crystal & space group & case & theory & remark & result & measured \\
\hline
trigonal Ge₅Si & P3m1, no. 156 & ε_biax = +2% in the (0001) plane & Tersoff (force field) & - & min. optical phonon freq. at Γ (imag. as negative) 90.28 cm-1 & - \\
half-Heusler ErNiSb & F-43m & -2.25% biaxial strain in the (001) plane, other dimensions held & PBEsol & - & mean nearest-neighbor separation 2.669 Å; shortest bond length from Sb to its first coordination sphere 2.669 Å; maximum distance from Sb to its first-shell neighbors 2.669 Å & - \\
cubic Sc₆Cr₂CN & Fm3̄m, no. 225 & - & PBE & - & B0 91 GPa & - \\
orthorhombic HfZr₂NbO₈ & Pmm2, no. 25 & - & PBEsol & - & a 3.561 Å; lattice parameter b 3.562 Å; c-axis length 10.22 Å; crystallographic density Dx 7.457 g/cc; mean nearest-neighbor separation 2.058 Å; shortest bond length from Hf to its first coordination sphere 2.057 Å & - \\
trigonal In₄Se₃S & P3m1, no. 156 & - & r²SCAN+D4 & - & calculated Eg^dir 0.942 eV & - \\
chalcopyrite silver aluminum selenide & - & - & r2SCAN & - & crystallographic density Dx 4.947 g/cc; mean nearest-neighbor separation 2.462 Å; a 5.997 Å; c-axis length 10.93 Å; ⟨dNN⟩ (Al site, 4-fold coordination) 2.395 Å & density 5.07 g/cm³ (chalcopyrite, X-ray), a = 5.968, c = 10.77 Å (chalcopyrite, 298 K) \\
MoSe₂ (molybdenum diselenide) & - & free-standing 2D crystal, biaxial in-plane strain ε = -1% & revPBE & without LO-TO splitting & highest Γ-point phonon frequency 335 cm-1 & - \\
TaMoSe4 & - & sheet, -1% uniaxial strain in its plane, at right angles to a shortest lattice vector & r2SCAN & - & D(E) averaged from about 0.2 eV below to about 0.2 eV above EF 0.501 states/eV per atom; strain energy Es 1.201 meV atom⁻¹; uniaxial membrane stress (negative in compression) -1.007 N/m & - \\
hexagonal W₃PtS₈ & P6̄m2, no. 187 & - & GFN1-xTB (tight binding) & - & atomic volume 17 Å³/atom & - \\
W & Im-3m & - & PBE & - & B0 306 GPa & bulk modulus 310.6 GPa (single crystal, 298 K, ultrasonic pulse superposition) \\
hcp Al & P63/mmc & - & PBEsol & without LO-TO splitting & highest Γ-point phonon frequency 302 cm-1 & - \\
orthorhombic PbGe₇ & Pmm2, no. 25 & +1.5% [100]/[010] shear strain & LAK & - & calculated electronic band gap 0.0 eV & - \\
monoclinic ZrTi₂PtSi₄ & Pm, no. 6 & - & PBE & - & enthalpy of formation -0.6 eV atom⁻¹ & - \\
orthorhombic W₂O₃Te₃ & Cmmm, no. 65 & - & PET-OMAD-S (machine-learned potential) & - & atomic volume 23 Å³/atom & - \\
trigonal In₃Te₂S & P3̄m1, no. 164 & - & MACE-MPA-0 (machine-learned potential) & - & isotropic shear modulus μ (Hill approximation) 16.01 GPa; Hill-averaged Young's modulus 41.13 GPa; stiffness matrix element C11 57.83 GPa; stiffness matrix element C12 24.84 GPa; stiffness matrix element C13 21.93 GPa; stiffness matrix element C33 39.18 GPa & - \\
monoclinic Rb₁₂IClBr₁₀ & C2/m, no. 12 & 3 GPa & r2SCAN & - & CBM effective mass 0.31 m0 & - \\
AlNbO4 & P-421m & - & PBE & - & calculated Eg^dir 2.930 eV & - \\
orthorhombic Ga₆AlSb₇ & Imm2, no. 44 & 1.5 GPa & LAK & - & mh* (harmonic average over directions) 0.080 m0 & - \\
trigonal Co₂AuCu₃Sn₆ & P312, no. 149 & - & MACE-MPA-0 (machine-learned potential) & - & stiffness matrix element C44 35.62 GPa & - \\
orthorhombic MgZnTe₂ & Amm2, no. 38 & - & rev-vdW-DF2 & - & D(E) averaged from about 0.4 eV below to about 0.4 eV above EF 0.231 states/eV per atom & - \\
trigonal WMoPt₃Al₇ & P312, no. 149 & - & PBE & - & atomic volume 15 Å³/atom & - \\
LiBa3Ru2O9 & P63/mmc & - & HSE06 & not the ground state & maximum site-projected spin moment 1.292 Bohr magnetons & - \\
tetragonal CdZnTe₂ & P4̄m2, no. 115 & -3% biaxial strain in (001), no Poisson relaxation & HSE06@PBE & - & calculated electronic band gap 1.7 eV & - \\
orthorhombic W₂MoO₉ & Cmmm, no. 65 & - & PET-OMat-S (machine-learned potential) & - & B0 164 GPa & - \\
MnCd4S5 & P3m1 & - & PBEsol & doubtful: the gap is so narrow that the bands may be crossed or inverted & calculated electronic band gap 0.1 eV & - \\
trigonal SiGe & P3m1, no. 156 & - & GFN1-xTB (tight binding) & - & isotropic shear modulus μ (Hill approximation) 38.74 GPa; Hill-averaged Young's modulus 99.59 GPa; stiffness matrix element C11 135.5 GPa; stiffness matrix element C12 53.88 GPa; stiffness matrix element C13 42.90 GPa & - \\
Pb2SnTiO6 & I4/m & -2% biaxial strain in the (100) plane & PET-MAD-S 1.6 (machine-learned potential) & - & atomic volume 13 Å³/atom & - \\
tetragonal Al₆P₅As & P4̄m2, no. 115 & 1 GPa & PET-OMat-S (machine-learned potential) & - & atomic volume 21 Å³/atom & - \\
rhombohedral Ga₄TeSe₂S & R3m, no. 160 & ε_biax = +3% in the (0001) plane & optB88-vdW & - & calculated electronic band gap 0.3 eV & - \\
rhombohedral Sc₂Fe₁₇C₃ & R3̄m, no. 166 & - & PBEsol & - & D(E) averaged from about 0.4 eV below to about 0.4 eV above EF 1.064 states/eV per atom; spin polarization ratio near the Fermi energy -6.06 %; maximum site-projected spin moment 2.322 Bohr magnetons & - \\
trigonal Ga₃P₂As & P3m1, no. 156 & keeping the In₃P₂As lattice & MACE-MPA-0 (machine-learned potential) & - & isotropic shear modulus μ (Hill approximation) 27.36 GPa; Hill-averaged Young's modulus 53.59 GPa; stiffness matrix element C11 55.31 GPa; stiffness matrix element C12 -0.41 GPa; stiffness matrix element C13 -3.91 GPa; stiffness matrix element C33 60.29 GPa & - \\
rhombohedral InAlSb₂ & R3m, no. 160 & - & PBEsol & - & calculated electronic band gap 0.4 eV & - \\